First-principles data

α-Bi₂SeO₅, +1% uniaxial strain along [001] / PBE+D3(BJ) / hole effective mass (harmonic mean over directions) 1.700 m_e / strain energy Es 0.392 meV per atom / uniaxial stress (tension positive) 0.925 GPa
Bi1 Sb1 Se3 in Cm / PBE+D3(BJ) / shortest Se–X distance (X in the first shell) 2.657 Å / maximum first-shell Se–neighbour separation r_max 3.133 Å
In6 O12 W1 in R-3, -1.5% biaxial strain in the (0001) plane / PBEsol / strain energy Es 4.984 meV per atom / mean in-plane stress σ∥ (positive = tensile) -4.057 GPa
vacancy-ordered double perovskite rubidium hexabromostannate, -2.25% biaxial strain in the (001) plane / PBEsol / CBM effective mass 0.28 m_e
Si4 Ti1 W1 Zr2 in Pm / LDA / volume 15 A^3/atom
La1 O6 Pb2 Ta1 in C2/m, +2.4% biaxial strain in the (001) plane / PBE / computed energy band gap 1.8 eV
ordered W₀.₅Mo₀.₅B₂ in P-6m2 / TPSS (remark: doubtful: it includes the strain energy of another functional's geometry) / ΔEf -0.4 eV/atom
N2 Ru1 Ta1 in P3m1 / PET-MAD-S 1.6 (machine-learned potential) / incompressibility 226 GPa
cadmium osmate in Fd-3m / SevenNet-l3i5 (machine-learned potential) / volume 12 A^3/atom
In2AlN3 in Cmc21, +2% biaxial strain in the (001) plane / SevenNet-0 (machine-learned potential) / strain energy Es 9.406 meV per atom / mean in-plane stress σ∥ (positive = tensile) 5.190 GPa
TiTaWVC2 in Pm, +2.25% uniaxial strain along [100] / PBEsol / electronic density of states near the Fermi level (within about 0.4 eV) 0.504 states/eV per atom
Ag1 Cl4 In1 in C2/m / LAK / computed energy band gap 2.4 eV
Cd3HgZn2Te6 in P3m1 / Stillinger-Weber (force field) / volume 32 A^3/atom
beta-gallium(III) nitride / PET-OMat-S+D3(BJ) (machine-learned potential) / volume 12 A^3/atom; vs experimental value: GaN (P63mc): volume 11.52 Å³/atom (diffraction)
Au1 In1 Ni1 in P3m1 / SevenNet-l3i5 (machine-learned potential) / ΔEf -0.1 eV/atom
B1 In1 N1 P1 in P3m1 / r2SCAN (remark: doubtful: the gap is so narrow that the bands may be crossed or inverted) / computed energy band gap 0.1 eV
Mg3CdZn2O6 in P3m1, -1% biaxial strain in the (0001) plane / PBE / volume 13 A^3/atom
ordered Ge₁.₅Si₁.₅N₄ in Imm2 / r2SCAN / average ε∞ 5.487 / directionally averaged long-wavelength refractive index 2.342
Ag1 Ru2 Ta1 in Fm-3m / RPBE / electronic density of states near the Fermi level (within about 0.2 eV) 1.381 states/eV per atom / Fermi-surface average of vF 2.782 10⁵ m/s
ordered WS₁.₂Se₀.₈ in Cm, -2.4% biaxial strain in the (001) plane, other dimensions held / r2SCAN+D3(BJ) / average distance from each atom to its closest neighbor 2.424 Å / shortest W–X distance (X in the first shell) 2.390 Å / maximum first-shell W–neighbour separation r_max 2.531 Å
Ga2 N3 Y1 in P2₁/m / PBE / ΔEf -0.6 eV/atom
Heusler MnCo₂Si / LDA / electronic density of states near the Fermi level (within about 0.2 eV) 0.359 states/eV per atom / Fermi-surface average of vF 4.499 10⁵ m/s / spin polarisation of the electronic states near the Fermi level 66.52 % / maximum local spin moment 2.800 μ_B; vs experimental value: ordered moment 3.57 μB (Heusler, for Mn)
ordered Sn₀.₃₇₅Ge₀.₆₂₅ in P3m1 / PBEsol / electronic density of states near the Fermi level (within about 0.2 eV) 0.159 states/eV per atom
Ag4 In1 Sn1 in R3, at 8 GPa / r2SCAN / volume 18 A^3/atom